Calculated properties

* 3C-SiC (F-43m): PET-OMAD-S (machine-learned potential) mean phonon thermal conductivity κph at a temperature of 300 K 480.3 W/mK, orientation-averaged phonon thermal conductivity at 300 K for isotopically pure material 559.3 W/mK [experiment: thermal conductivity = 5 W/(cm K), or 500 W/(m K) (β (cubic, 3C))]
* trigonal GaBP2 (P3m1), (0001)-plane biaxial strain: +3.6%: PET-OMat-S (machine-learned potential) mean phonon thermal conductivity κph at a temperature of 300 K 22.18 W/mK, phonon thermal conductivity perpendicular to the c-axis at 300 K 21.14 W/mK, c-axis lattice thermal conductivity at 300 K 24.27 W/mK, orientation-averaged phonon thermal conductivity at 300 K for isotopically pure material 22.97 W/mK
* rutile tin dioxide, (001)-plane biaxial strain: +1.5%: PET-OMat-S (machine-learned potential) mean phonon thermal conductivity κph at a temperature of 300 K 32.56 W/mK, phonon thermal conductivity perpendicular to the c-axis at 300 K 24.85 W/mK, c-axis lattice thermal conductivity at 300 K 47.97 W/mK, orientation-averaged phonon thermal conductivity at 300 K for isotopically pure material 34.25 W/mK [experiment: unstrained SnO2 (P42/mnm): thermal conductivity = 0.295 W/(cm K), or 29.5 W/(m K) (ceramic, 314.6 K, 98 wt% SnO2, bulk density 6.62 g/cm3), thermal conductivity = 98 W/(m K) (along c, 300 K); unstrained SnO2 (rutile, P42/mnm): thermal conductivity = 55 W/(m K) (in the basal plane)]
* rhombohedral Li8PbO6 (octalithium plumbate) (R-3): PET-MAD-S 1.6 (machine-learned potential) mean phonon thermal conductivity κph at a temperature of 300 K 3.538 W/mK, phonon thermal conductivity perpendicular to the c-axis at 300 K 3.456 W/mK, c-axis lattice thermal conductivity at 300 K 3.700 W/mK, orientation-averaged phonon thermal conductivity at 300 K for isotopically pure material 3.544 W/mK
* rock-salt barium sulfide (Fm-3m): DFT (PBEsol) mean phonon thermal conductivity κph at a temperature of 300 K 7.387 W/mK, orientation-averaged phonon thermal conductivity at 300 K for isotopically pure material 7.428 W/mK
* CdTe (cadmium telluride), (001)-plane biaxial strain: +1.5%: PET-OMat-S (machine-learned potential) mean phonon thermal conductivity κph at a temperature of 300 K 5.621 W/mK, phonon thermal conductivity perpendicular to the c-axis at 300 K 5.691 W/mK, c-axis lattice thermal conductivity at 300 K 5.482 W/mK, orientation-averaged phonon thermal conductivity at 300 K for isotopically pure material 5.713 W/mK [experiment: unstrained CdTe (F-43m): thermal conductivity = 6.28 W/(m K), thermal conductivity = 7.5 W/(m K) (300 K); unstrained CdTe (sphalerite, F-43m): thermal conductivity = 5.85 W/(m K) (300 K)]
* tetragonal Rb2HgO2 (I4/mmm): DFT (PBEsol) (remark: doubtful) mean phonon thermal conductivity κph at a temperature of 300 K 1.831 W/mK, c-axis lattice thermal conductivity at 300 K 2.476 W/mK, orientation-averaged phonon thermal conductivity at 300 K for isotopically pure material 1.838 W/mK
* tetragonal Li2CN2 (lithium cyanamide) (I4/mmm), +1.8% [100]/[001] shear strain: DFT (PBEsol) (remark: doubtful) mean phonon thermal conductivity κph at a temperature of 300 K 15.61 W/mK, c-axis lattice thermal conductivity at 300 K 13.27 W/mK, orientation-averaged phonon thermal conductivity at 300 K for isotopically pure material 15.89 W/mK
* tetragonal Al2AsSb (P-4m2), at 1 gigapascals: PET-OMat-S (machine-learned potential) mean phonon thermal conductivity κph at a temperature of 300 K 36.98 W/mK, phonon thermal conductivity perpendicular to the c-axis at 300 K 38.86 W/mK, c-axis lattice thermal conductivity at 300 K 33.20 W/mK, orientation-averaged phonon thermal conductivity at 300 K for isotopically pure material 37.58 W/mK
* trigonal GaBPSb (P3m1), at 6 gigapascals: PET-OMAD-S (machine-learned potential) mean phonon thermal conductivity κph at a temperature of 300 K 53.18 W/mK, phonon thermal conductivity perpendicular to the c-axis at 300 K 59.46 W/mK, c-axis lattice thermal conductivity at 300 K 40.63 W/mK, orientation-averaged phonon thermal conductivity at 300 K for isotopically pure material 55.57 W/mK
* cubic cadmium sulphide (F-43m), (001)-plane biaxial strain: -1.2%: PET-OMAD-S (machine-learned potential) mean phonon thermal conductivity κph at a temperature of 300 K 16.32 W/mK, phonon thermal conductivity perpendicular to the c-axis at 300 K 16.07 W/mK, c-axis lattice thermal conductivity at 300 K 16.81 W/mK, orientation-averaged phonon thermal conductivity at 300 K for isotopically pure material 17.24 W/mK [experiment: unstrained CdS (P63mc): thermal conductivity = 0.2 W/(cm K) (300 K), thermal conductivity = 20 W/(m K) (along c, 300 K); unstrained CdS (greenockite, P63mc): thermal conductivity = 14 W/(m K) (in the basal plane)]
* Al3BN4 (P-43m): PET-MAD-S 1.6 (machine-learned potential) mean phonon thermal conductivity κph at a temperature of 300 K 103.1 W/mK, orientation-averaged phonon thermal conductivity at 300 K for isotopically pure material 104.2 W/mK